PET-OMAD-S+D3(BJ) (machine-learned potential) gives MgAsSe3 (space group R-3) a volume of 22 Å³ per atom. r2SCAN+SOC gives ScPdGa (space group Pnma) a volume of 17 Å³ per atom. DFT (LDA) gives Y6SiC2I6 (space group C2/m) a volume of 27 Å³ per atom. PET-MAD-S 1.6 (machine-learned potential) gives BaAg2HfSe4 (space group I222) a volume of 28 Å³ per atom. DFT (r2SCAN) gives ordered MgTe0.75S0.25 (space group Cm) a volume of 31 Å³ per atom. hybrid DFT (HSE06) predicts that In2PSb (space group Cm) has a volume of 30 Å³ per atom. hybrid DFT (HSE06) gives MgPo (magnesium polonide) (space group F-43m) a volume of 37 Å³ per atom. MACE-MPA-0 (machine-learned potential) gives CaNb3O8 (space group Cm) a volume of 15 Å³ per atom. DFT (r2SCAN) gives MgBeCdSe3 (space group Cc) a volume of 24 Å³ per atom. PET-MAD-S 1.6+D3(BJ) (machine-learned potential) predicts that Rb2ZrCl4Br2 (space group I4/m) has a volume of 30 Å³ per atom. DFT (PBEsol) gives Sc5SiTe5 (space group C2/m) a volume of 25 Å³ per atom. rVV10 predicts that CaMnCl4 (space group P2/m) has a volume of 25 Å³ per atom. DFT (r2SCAN) predicts that ZrSi2O6 (space group C2/c) has a volume of 13 Å³ per atom. In the lab, AlN (P63mc) shows a volume of 10.43 Å³/atom (diffraction). hybrid DFT (HSE06) gives rock-salt aluminum nitride a volume of 8 Å³ per atom. DFT (r2SCAN) predicts that NaBa3P (space group P63/mmc) has a volume of 55 Å³ per atom. DFT (PBEsol) predicts that Ti3ZrO (space group Pm-3m) has a volume of 15 Å³ per atom. PET-OMat-S (machine-learned potential) gives La3Y3P2As4 (space group C2) a volume of 27 Å³ per atom. EAM (force field) predicts that Pd4Au5 (space group Immm) has a volume of 16 Å³ per atom. Experimentally, Ag2F5 (P-1) has a volume of 13.96 Å³/atom (diffraction). DFT (r2SCAN) predicts that Ag2F5 (space group C2/c) (remark: doubtful: it relaxed to a cell whose proportions differ from the given one's by over 8%) has a volume of 14 Å³ per atom. DFT (PBEsol) gives Sc3CP (space group Cmcm) a volume of 16 Å³ per atom. SevenNet-0 (machine-learned potential) gives Nb5Co4Ru2Pt (space group Imm2) a volume of 15 Å³ per atom. rev-vdW-DF2 gives YAlI (space group C2/m) a volume of 30 Å³ per atom. PET-OMat-S (machine-learned potential) gives ordered V2In0.5Ga0.5C (space group P-6m2) a volume of 13 Å³ per atom. DFT (PBEsol) predicts that Pb7Ge5O16 (space group Pm) has a volume of 17 Å³ per atom. DFT (r2SCAN) predicts that CrWMn2Rh12 (space group I4/mmm) has a volume of 14 Å³ per atom. SCAN+rVV10 gives ordered AtBr2.5Cl0.5 (space group Cm) a volume of 34 Å³ per atom. SOGGA11 gives Zn3V2O8 (zinc orthovanadate) (space group R-3m) a volume of 12 Å³ per atom. DFT (PBEsol) gives SnGe3Se3Te (space group Cm) a volume of 24 Å³ per atom. DFT (r2SCAN) gives Ti2RhPtAg2Al2 (space group P-4m2) a volume of 15 Å³ per atom. PET-OMAD-S+D3(BJ) (machine-learned potential) gives SnS2 (space group R-3m) (remark: doubtful: it relaxed to a cell whose proportions differ from the given one's by over 8%) a volume of 21 Å³ per atom. DFT (PBEsol) gives orthorhombic zinc tin nitride (space group Pna21) a volume of 13 Å³ per atom. r2SCAN+D4 predicts that Ac2S2Te (space group P-3m1) has a volume of 33 Å³ per atom.